DFT results

Within PBE, IrNi3Si8 [No. 166] (-2.4% biaxial strain in the (0001) plane) is found to have a lattice strain perpendicular to the (0001) planes of 2.376 %.

ordered Ta0.5Nb0.5P [No. 187] was studied in PBEsol+SOC, where its N(E) within ~0.2 eV of E_F equals 0.187 states/eV per atom.

Within PET-MAD-S 1.6 (machine-learned potential), ordered LiIn0.5Al0.5Te2 [No. 82] is found to have a ΔE_f of -0.84 eV per atom.

When KNaSe (Pnma) is measured, the volume is 28.00 Å³/atom (diffraction). Within MACE-MPA-0 (machine-learned potential), KNaSe [No. 216] is found to have a volume of 32.8 A^3/atom.

Within bond-order (force field), ordered CdSe0.5Te0.5 [No. 156] (+3% biaxial strain in the (0001) plane) is found to have a volume of 31.8 A^3/atom.

ordered TiGe0.5Si1.5 [No. 5] was studied in r²SCAN (remark: doubtful: it includes the strain energy of another functional's geometry), where its ΔE_f equals -0.46 eV per atom.

Within PBEsol+D3(BJ), ordered Ga0.75Al0.25Te0.125Se0.875 [No. 156] is found to have a calculated smallest direct gap of 0.560 eV.

Within PBEsol, FeNiHf2O6 [No. 146] (+4.5% biaxial strain in the (0001) plane, other dimensions held) is found to have a mean nearest-neighbor separation of 2.092 Å, a shortest bond length from Ni to its first coordination sphere of 2.178 Å and a largest Ni–ligand distance in the first coordination shell of 2.257 Å.

Within rigid-ion Morse (force field), ordered Sr0.5Ca0.5TiO3 [No. 121] is found to have a volume of 11.7 A^3/atom.

PdAu3Sn2 [C2/m] (+1.5% biaxial strain in the (001) plane) was studied in PBE, where its largest Pd–ligand distance in the first coordination shell equals 3.521 Å and its lattice strain perpendicular to the (001) planes equals -1.913 %.

Within PBE, pyrochlore Y2Ge2O7 [No. 227] is found to have an electron band mass of 0.31 m₀.

Sc [R-3m] (+2% biaxial strain in the (0001) plane, other dimensions held) was studied in PBEsol, where its N(E) within ~0.2 eV of E_F equals 1.915 states/eV per atom, its mean Fermi speed equals 2.086 10⁵ m/s, its energy difference ΔE with respect to the unstrained lattice equals 7.654 meV/atom and its mean biaxial stress (tension positive) equals 2.519 GPa.